First-principles data

crystal & symmetry & case & functional & volume [A^3/atom] & measured \\
\hline
Ba2Sr2Ti2Se5S3 & P1 & - & DFT (PBEsol) & 27.9 & - \\
CdZnSeTe & I212121, #24 & under an applied pressure of 2 GPa & Stillinger-Weber (force field) & 27.2 & - \\
rhombohedral perovskite LaGaO3 & - & under an applied pressure of 15 GPa & r2SCAN meta-GGA & 11.0 & LaGaO3 (R-3c) at ambient pressure: volume 11.91 Å³/atom (diffraction) \\
ScHfSnN & P-6m2, #187 & - & DFT (PBEsol) & 16.3 & - \\
KInO2 & P63/mmc & -1% biaxial strain in the (11-20) plane & r2SCAN+D4 & 14.2 & - \\
YRh2Sn & I4/mmm, #139 & - & r2SCAN meta-GGA & 18.0 & - \\
C15 NbCo2 & - & ε_[111] = +1%, uniaxial & SevenNet-0 (machine-learned potential) & 12.9 & unstrained NbCo2 (Fd-3m): volume 12.95 Å³/atom (diffraction) \\
Ga3AlP3Sb & R3m & - & HSE06 hybrid DFT & 22.4 & - \\
CaIn2SnO6 & R3, #146 & - & HSE06 hybrid DFT & 13.0 & - \\
Cu3Au-type Pt3Mg & - & - & DFT (PBEsol) & 14.9 & Pt3Mg (P4/mmm): volume 14.00 Å³/atom (diffraction) \\
Ti4RuPd & P4/mmm, #123 & - & DFT (PBEsol) & 15.1 & - \\
Si3C & P3m1, #156 & under an applied pressure of 6 GPa & Tersoff (force field) & 13.9 & - \\
TiAu2 & P2/m, #10 & - & DFT (PBEsol) & 16.7 & TiAu2 (I4/mmm): volume 16.74 Å³/atom (diffraction) \\
Y3Au2In & P4/mmm, #123 & ε_biax = -2% in the (100) plane & DFT (PBEsol) & 23.1 & - \\
Sn2GeS2Se4 & P3m1, #156 & - & vdW-DF3-opt2 & 23.9 & - \\
Bi4As2S3 & P-3m1 & - & rVV10 & 27.5 & - \\